Calculated properties

Compound & Space group & Case & Functional & Remark & Result & measured \\
\hline
WC-type ZrS & P6̄m2, #187 & - & MACE-MPA-0 (machine-learned potential) & - & mean atomic volume 17.7 A^3/atom & ZrS (P4/nmm): volume 19.88 Å³/atom (diffraction) \\
ordered Ga₀.₅Al₀.₅As₀.₅Sb₀.₅ & R3m, #160 & - & PET-MAD-S 1.6 (machine-learned potential) & - & wavenumber of the lowest-lying optical phonon at the Brillouin zone centre (negative if imaginary) 60.52 cm⁻¹ & - \\
2H-TaS₂ & - & 2D slab, 4-layer & optB88-vdW & - & work function φ 6.20 eV & TaS2 (P63/mmc): work function 5.6 eV \\
Y₂PBr₂Cl & P4/mmm, #123 & - & DFT-PBEsol & doubtful & average DOS within approximately ±0.4 eV of the Fermi level 0.240 states/eV per atom & - \\
R-Nb₂O₅(110) surface & C2/m, #12 & 3.7 Å slab & LAK & - & calculated direct gap Eg,dir 3.101 eV & bulk Nb2O5 (orthorhombic, Pbam): band gap 3.5 eV \\
PbSiGe₂(112̄0) surface & R3m, #160 & 8.5 Å slab & DFT-PBE & - & mean nearest-neighbor separation 2.513 Å; film thickness measured between the outermost atomic centers 7.690 Å; minimum interatomic distance 2.418 Å & - \\
Sc₃BIn & R3̄m, #166 & - & DFT-PBE & - & calculated VBM–CBM gap 0.00 eV & - \\
PtNiSi₂ & P4mm, #99 & - & DFT (LDA) & - & heat of formation -0.56 eV per atom & - \\
InAuNiSn(112̄0) surface & P3m1, #156 & 6.2 Å slab & DFT-r2SCAN & doubtful: the k-mesh, or the interpolation on it, may be too coarse & average DOS within approximately ±0.2 eV of the Fermi level 0.483 states/eV per atom & - \\
PbHfO3 & P4mm & - & DFT-PBE & doubtful & maximum zone-centre vibrational frequency of the computational cell 799.8 cm⁻¹ & - \\
SrCaH4 & - & (010) film, about 14 Å thick (on the ordered crystal's own axes) & DFT-PBEsol & - & unit-cell edge length a 3.676 Å; b lattice parameter 6.023 Å; z_max − z_min of the atomic positions 12.37 Å & - \\
Cs₂PdHgI₆ & I4/mmm, #139 & - & SevenNet-0 (machine-learned potential) & - & heat of formation -0.93 eV per atom & - \\